Computed values

B1WC gives BiSb3Se6 (space group Pm) a calculated min. direct gap of 0.551 eV.

MACE-MPA-0 (machine-learned potential) gives OsAgO4 (space group #82) (remark: doubtful: it relaxed to a cell whose proportions differ from the given one's by over 8%) an elastic stiffness c44 of 8.27 GPa, a Poisson's ratio ν_H in the Hill approximation of 0.352, an aggregate compressional wave velocity V_P of 1.989 km s⁻¹, a transverse wave speed c_T in a polycrystalline solid of 0.949 km s⁻¹ and a Debye temperature derived from elastic moduli of 111.1 K.

r2SCAN+D3(BJ) predicts that ordered In0.25Ga0.75TeI (space group #1) (remark: doubtful) has an ε_s of 8.2.

DFT-PBEsol gives NaNCO (space group #160) (at p = 10 GPa) a softest optical mode frequency at q = 0 (negative if unstable) of 170.6 cm^-1.

DFT-r2SCAN predicts that ordered Ga0.2Al0.8P0.2Sb0.8 (space group #160) has a hole eff. mass (directional harmonic avg.) of 0.189 m₀.

DFT-r2SCAN gives HgPbSn2S3Se (space group Pm) a volume per atom of 26.0 Å^3/atom.

DFT-HSE06 predicts that Ti4V2C3 (space group #157) has a D(E) averaged from about 0.2 eV below to about 0.2 eV above E_F of 0.794 states/eV per atom.

DFT-r2SCAN predicts that Pb4ZnS5 (space group #79) has a calculated electronic band gap of 1.40 eV.

r2SCAN-L gives ScAuCo4 (space group #216) (remark: doubtful: it includes the strain energy of another functional's geometry) a ΔH_f of -0.19 eV per atom.

DFT-PBEsol predicts that GaSc2Au (space group #225) has a volume per atom of 18.8 Å^3/atom.

r2SCAN+D4 gives ordered MgSe0.25Te0.75 (space group #121) (+1.6% biaxial (001) strain at constant perpendicular cell length) a calculated min. direct gap of 2.750 eV.

HISS+SOC predicts that Cs4AgI3 (space group Cmmm) (at 2 GPa) has a volume per atom of 49.9 Å^3/atom.

r2SCAN+SOC gives ordered Sr0.5Ca0.5AuGa (space group #164) a D(E) averaged from about 0.2 eV below to about 0.2 eV above E_F of 0.498 states/eV per atom.

WC predicts that wurtzite MgSe (space group P63mc) (remark: doubtful: it includes the strain energy of another functional's geometry) has an E − E(NiAs-type) of 35.14 meV/atom.

PBEsol+D3(BJ) gives BaSnN2 (space group I-42d) a calculated min. direct gap of 1.535 eV.

MACE-MPA-0 (machine-learned potential) gives YAu2AgGa2 (space group #164) an incompressibility of 85 GPa.

SOGGA gives CsLiCdSe2 (space group #119) a Γ-point frequency of the computational cell's topmost phonon branch of 340.1 cm^-1.

PET-OMAD-S (machine-learned potential) gives IrGa (space group #194) a volume per atom of 15.7 Å^3/atom. Experimentally, IrGa (Pm-3m) has a volume of 13.55 Å³/atom (diffraction).

DFT-r2SCAN predicts that Cs3Ag2I (space group P4/mmm) has a hole eff. mass (directional harmonic avg.) of 0.225 m₀.

r2SCAN+D3(BJ)-ATM gives CaWO4 (space group #13) an ε_s of 13.1. Experiment gives CaWO4 (I41/a) a static permittivity of 10.7 (powder, microwave permittivity measurement).

DFT-HSE06 gives Sr2Sb2O2S3 (space group C2/m) (+1.2% biaxial strain in the (001) plane) a calculated electronic band gap of 1.61 eV. In the lab, unstrained Sr2Sb2O2S3 (P21/c) shows a band gap of 2.44 eV (powder, diffuse reflectance).

DFT-PBEsol predicts that ordered SnPbS1.5Se0.5 (space group #8) has a Debye temperature derived from elastic moduli of 240.5 K.

PBE0+SOC predicts that Mg2PbSeS2 (space group #12) has a calculated electronic band gap of 2.01 eV.

MACE-MPA-0 (machine-learned potential) predicts that NaCuC2 (space group P4/mmm) has an incompressibility of 42 GPa.